Simulation summary

DFT-LDA run on trigonal Hf3Mo3C2N4 (P3m1, no. 156), biaxial ε∥ = -0.75%, (11-20) plane finished: volume = 10.7 Å³/atom
GGA-PBEsol run on rhombohedral CoBi2SnO6 (R3, no. 146) finished: volume = 13.1 Å³/atom
GFN1-xTB (tight binding) run on Bi3TeSe2 (P-3m1), -3% biaxial strain in the (0001) plane finished: volume = 27.6 Å³/atom
GGA-PBEsol run on orthorhombic CoFe (Cmmm, no. 65), external pressure of 2 GPa finished: volume = 10.8 Å³/atom; vs measured: CoFe (Pm-3m) at ambient pressure: volume = 11.66 Å³/atom (diffraction)
rigid-ion Morse (force field) run on rhombohedral ordered MgSi0.5Ge0.5O3 (R3, no. 146), biaxial ε∥ = +0.5%, (0001) plane finished: volume = 9.7 Å³/atom
PBEsol+D3(BJ) run on 3C-SiC, external pressure of 2 GPa finished: volume = 10.1 Å³/atom; vs measured: SiC (F-43m) at ambient pressure: volume = 10.35 Å³/atom (diffraction)
MACE-MPA-0 (machine-learned potential) run on tetragonal La2FeAlO6 (P4/mmm, no. 123) finished: volume = 11.7 Å³/atom
GGA-PBE run on monoclinic PtPd3Ge4 (Pm, no. 6) finished: volume = 16.9 Å³/atom